Calculated properties

Formula & Symmetry & System & Theory & Remark & Result & experiment \\
\hline
rock-salt zirconium(IV) carbide & - & +3.38% shear deformation between [110] and [001] & r²SCAN & - & electron-phonon coupling constant λ 0.194; electrons' mean free path at 300 K 20.67 nm & - \\
wurtzite gallium mononitride & No. 186 & biaxial ε$_{∥}$ = -0.75%, (0001) plane & PBEsol & - & bulk modulus 200 GPa & unstrained GaN (wurtzite, P63mc): bulk modulus 210 GPa (Brillouin scattering) \\
indium metal (In) & No. 139 & biaxial ε$_{∥}$ = +1%, (001) plane & r²SCAN & - & volume 26.5 Å³ per atom & unstrained In (I4/mmm): volume 25.49 Å³/atom (diffraction) \\
ZnTe & F-43m & +3% uniaxial strain along [111] & bond-order (force field) & - & volume 27.7 Å³ per atom & unstrained ZnTe (F-43m): volume 28.22 Å³/atom (diffraction) \\
TiWC & P3m1 & - & r²SCAN & without LO-TO splitting & highest zone-center phonon 677 cm⁻¹ & - \\
zinc-blende ZnO & - & -1.5% strain applied along the [111] axis & MACE-MPA-0+D3(BJ) (machine-learned potential) & - & volume 12.1 Å³ per atom & unstrained ZnO (P63mc): volume 11.90 Å³/atom (293 K, diffraction) \\
RhMg & Pm-3m & on the lattice of RhAl & PBEsol & - & phonon-limited resistivity at 300 K 3.6 μΩ cm & - \\
ZnGeN2 & R-3m & +1% biaxial strain in the (0001) plane & PBEsol & - & lattice constant a 2.984 Å; lattice constant c 14.99 Å; density 7.157 g/cm³; mean distance to the nearest neighbour 2.087 Å; shortest distance from Ge to its first shell of neighbours 2.044 Å; longest distance from Ge to its first shell of neighbours 2.044 Å & - \\